Simulation summary

When Br5Cs2In (I4mm, No. 107) is calculated with r2SCAN, the computed band gap is 3.07 eV.
We ran AM05 on BCInV5 (Imm2, No. 44) and found that its computed band gap is 0.00 eV.
We ran HSE06+D3 on a nanosheet of SSeZr (P2/m, No. 10) (1 layer) and found that its computed band gap is 1.32 eV. Experimentally, SSeZr (P-3m1) has a band gap of 1.46 eV (single crystal, n-type, approximate).
We ran HSE06 on the (110) surface of CHf2N2Nb (I4mm, No. 107) (9.0 Å film) and found that its computed band gap is 0.00 eV.
When In5LaMn (P4/mmm, No. 123) is calculated with r2SCAN, the computed band gap is 0.00 eV.
We ran LDA on InGaAlP3 (Cc) and found that its computed band gap is 1.49 eV.
We ran optPBE-vdW on the (101) surface of CaGeTa (P4/nmm, No. 129) (14.3 Å film) and found that its computed band gap is 0.00 eV.
We ran HSEsol on F3InTl (C2/m, No. 12) and found that its computed band gap is 2.98 eV.
We ran HSE06 on the (100) surface of orthorhombic NbO3Sr (11.3 Å film) and found that its computed band gap is 0.00 eV.
When Cu3LaP2 (C2/m, No. 12) is calculated with HSE06, the computed band gap is 0.00 eV.
When the (11-20) surface of Al5P2As2Sb (R3m) (4.0 Å film) is calculated with r2SCAN, the computed band gap is 2.28 eV.
When Fe2P (Pnma, No. 62) is calculated with HSE06, the computed band gap is 0.00 eV. Experimentally, Fe2P (P-62m) has a band gap of 0 eV (metallic, no gap).
When the (010) surface of N3ScY2 (Immm, No. 71) (4.8 Å film) is calculated with PBEsol, the computed band gap is 0.48 eV.
When the (110) surface of Bi2MgSn (I-42d, No. 122) (14.2 Å film) is calculated with r2SCAN+SOC, the computed band gap is 0.00 eV.
When a nanosheet of CoFeTe4 (P2/m, No. 10) (2 layers) is calculated with r2SCAN+rVV10, the computed band gap is 0.00 eV.
We ran r2SCAN+rVV10 on the (110) surface of Al3Ru2 (I4/mmm, No. 139) (4.3 Å film) and found that its computed band gap is 0.00 eV.